Crystal & Symmetry & Case & experiment & Theory & Remark & K$_{0}$ [GPa] \\
\hline
Ti3AlC2 & P63/mmc & - & bulk modulus 165 GPa (sound velocities) & DFT-LDA & - & 177 \\
cubic zinc(II) sulfide & - & - & bulk modulus 77.6 GPa (zincblende) & r2SCAN meta-GGA & - & 78 \\
B1 ytterbium monotelluride & - & - & bulk modulus 46 GPa (powder, high-pressure X-ray diffraction) & BLYP & - & 33 \\
cubic tricobalt tetraoxide & No. 227 & - & bulk modulus 190 GPa & HSE06+D3 & D3 may have made this false & 243 \\
rock salt strontia & - & - & bulk modulus 89 GPa & DFT (PBE) & - & 85 \\
rock-salt RbBr & Fm-3m & on the r2SCAN+rVV10 structure & bulk modulus 13 GPa (rocksalt, 293 K) & AFQMC, under hydrostatic pressure & in a supercell of 8 atoms, carried to the infinite crystal by the RPA & 16 \\
chalcopyrite-type zinc silicon phosphide & - & - & bulk modulus 97.5 GPa (powder) & DFT (PBEsol) & - & 93 \\
cubic gadolinium hexaboride & No. 221 & - & bulk modulus 190 GPa (single crystal, 298 K, X-ray compression) & rVV10 & - & 169 \\